U3Zr2Ir15 in P4/mmm
functional: PBEsol, quasi-harmonic to first order
αL (directional mean, 300 K, PBEsol): 6.5 ×10⁻⁶ K⁻¹
DFT-PBEsol average linear TEC in the range 300–1000 K: 6.8 ×10⁻⁶ K⁻¹
average Grüneisen parameter at 300 K (PBEsol): 2.26

Cs2SrH4 in I4/mmm, No. 139
functional: DFT-r2SCAN
V/N: 26.2 A^3/atom

Ca2BN2(N3) in R-3m, No. 166
functional: DFT-r2SCAN
high-frequency dielectric constant: 3.23
minimum optical phonon frequency at q = 0: 41 1/cm
frequency of the highest optical mode at the Γ point (LO–TO splitting included): 2247 1/cm

Rb2NaMnCl6 in P2_1/c, No. 14
functional: r²SCAN+U
density ρ: 2.86 g/cm³
ΔE vs. competing phases: 15 meV/atom

Cd3MnS4 in P3m1
functional: DFT-r2SCAN
maximum magnetic moment on an individual atom: 4.23 μB
spontaneous magnetization: 0.00 T
lowest energy among non-FM spin configurations, referenced to FM: -68 meV per magnetic atom

SrNi2F6 in Fm-3m, No. 225
functional: r²SCAN+U
formation energy per atom: -2.88 eV per atom

BaCo2(AsO4)2 (BCAO) in R-3, No. 148, pH: 8
functional: a Pourbaix diagram (r²SCAN, with tabulated energies of ions and oxides)
thermodynamic driving force for aqueous decomposition at pH 8 and a potential of 0.9 V: 0.12 eV per atom
dissolved plus gaseous atom fraction on an O- and H-free basis (pH = 8, E = 0.9 V): 60 %
volume ratio of oxygen-containing solid products to the parent phase at pH 8 and 0.9 V: 0.3

Be2SiON2 in I-4m2, No. 119, compare: mixture
functional: BEEF-vdW
formation energy calculated with the BEEF-vdW functional: -1.667 eV per atom
BEEF-vdW ensemble spread in E_form: 0.240 eV per atom
spread of ΔE = E − E(competing-phase mixture): 3 meV/atom
fraction of the ensemble in which it is lower in energy than the mixture of competing phases: 0.0 %

Sr5Cu2F12 in C2/m, No. 12
functional: r²SCAN+rVV10
formation energy per atom: -3.59 eV per atom

Cs4ZrSe4 in I-42m, No. 121
functional: DFT-PBE
V/N: 62.3 A^3/atom

SbAsP2Se6 in P1, no spin
functional: vdW-DF-cx
calculated Eg^dir: 0.72 eV

Bi2Si2O7 in P-1, No. 2
functional: DD-r²SCANH with spin-orbit coupling
calculated VBM–CBM gap: 5.38 eV

ThRu4P12 in Im-3
functional: DFT-r2SCAN
calculated VBM–CBM gap: 0.22 eV

InBr in Cmcm
functional: r²SCAN+rVV10
density ρ: 5.20 g/cm³
E_coh per atom: 2.81 eV per atom
measured: density = 4.96 g/cm³ (orthorhombic)

Na3CrO3N in Pmn2_1, No. 31
functional: DFT-PBE
magnetic moment per atom: 0.00 μB/atom

BaZnAsF in P4/nmm, No. 129
functional: DFT-HSE06
calculated Eg^dir: 1.01 eV

Mn2Ge in P6_3/mmc, No. 194
functional: DFT-r2SCAN
density ρ: 7.00 g/cm³
ΔE vs. competing phases: 29 meV/atom
E_coh per atom: 3.60 eV per atom
DOS(EF): 0.41 per eV per atom

Rb3TmO3 in C2/m, No. 12
functional: DFT-r2SCAN
formation energy per atom: -2.14 eV per atom

wurtzite magnesium sulfide in P6_3mc, No. 186
functional: DFT-r2SCAN
formation energy per atom: -1.66 eV per atom
measured: MgS (rock-salt, Fm-3m): formation enthalpy = -351 kJ/mol (298 K)

K2MgHfSe4 in P2/c, No. 13
functional: r²SCAN+rVV10
decomposition energy for Se(s) loss: 2.44 eV per Se atom
relative mass loss Δm/m0 for the first Se removal step: 13.2 %

KAlF4 (potassium tetrafluoroaluminate) in I4_1/a, No. 88
functional: DFT-PBE
V/N: 16.5 A^3/atom
measured: KAlF4 (P4/mbm): volume = 13.05 Å³/atom (diffraction)

AlWF6 in P-1, No. 2
functional: r²SCAN+U
formation energy per atom: -3.07 eV per atom

LaMn3N in Pm-3m, No. 221
functional: DFT-r2SCAN
V/N: 15.3 A^3/atom

AgMgAlF6 in P4/nmm, No. 129
functional: DFT-r2SCAN
calculated VBM–CBM gap: 3.45 eV

LiAlS2 (lithium aluminum disulfide) in Pna2_1, No. 33
functional: the Bethe-Salpeter equation (on r²SCAN's bands)
BSE-calculated electron–hole binding energy of the lowest-lying spin-singlet exciton: 0.714 eV
energy of the first bright exciton relative to the lowest singlet exciton: 0.000 meV
total oscillator strength of the lowest bright exciton: 0.10 per nm³
lowest bright exciton oscillator strength for optimally polarised light: 0.3 per nm³
exciton singlet–triplet splitting: 152.5 meV

Mg2B6O11 in C2, No. 5
functional: r²SCAN0
V/N: 7.6 A^3/atom

Li2TlAlO4 in I-42m, No. 121
functional: DFT-r2SCAN
magnetic moment per atom: 0.00 μB/atom

GaP2H3 in Cc, No. 9
functional: DFT-HSE06
calculated VBM–CBM gap: 3.17 eV

GdMnC2 in Amm2
functional: DFT-r2SCAN
density ρ: 7.50 g/cm³
ΔE vs. competing phases: -31 meV/atom
E_coh per atom: 5.95 eV per atom
DOS(EF): 0.28 per eV per atom

NaMnF4 in P21/c
functional: r²SCAN+rVV10
V/N: 12.0 A^3/atom
measured: volume = 12.81 Å³/atom (diffraction)

Gd2PdN2 in I4/mmm, No. 139
functional: DFT-r2SCAN
density ρ: 9.55 g/cm³
ΔE vs. competing phases: -29 meV/atom
E_coh per atom: 5.80 eV per atom
DOS(EF): 0.03 per eV per atom

K3LiPb2O6 in C2/m, No. 12
functional: r²SCAN+rVV10
magnetic moment per atom: 0.00 μB/atom